formula  experiment  functional  volume [Å³ per atom]
ZrNiSn half-Heusler  volume 19.04 Å³/atom (diffraction)  DFT (r2SCAN)  19.1